In the lab, Cd2P2Sr (P-3m1) shows a band gap of 1.29 eV (a direct gap, at 298 K, by photoluminescence, on a powder). We ran vdW-DF-cx on Cd2P2Sr (P-3m1) and found that its calculated Eg is 0.84 eV. When Cs4BaSr3Bi4 (I-42m) (-0.8% biaxial strain in the (001) plane) is calculated with HSE06, the calculated Eg is 1.21 eV. Experimentally, Pb2Pd (I4/mcm) has a band gap of 0 eV (C16, a metal, no gap). When Pb2Pd (I4/mcm) is calculated with HSE12s, the calculated Eg is 0.00 eV. When CuTiZn (P4mm) is calculated with PBEsol, the calculated Eg is 0.00 eV. When ordered InAs0.8Sb0.2 (R3m) (uniaxially strained by +1.5% along [11-20]) is calculated with r2SCAN, the calculated Eg is 0.00 eV. We ran DD-RSH-CAM on HgGa4P4Se (R3m) and found that its calculated Eg is 1.69 eV. We ran HSEsol on In7Sn3 (C2/m) and found that its calculated Eg is 0.00 eV. When LaNa2S3ScSe (Pm) is calculated with PBE0, the calculated Eg is 3.55 eV.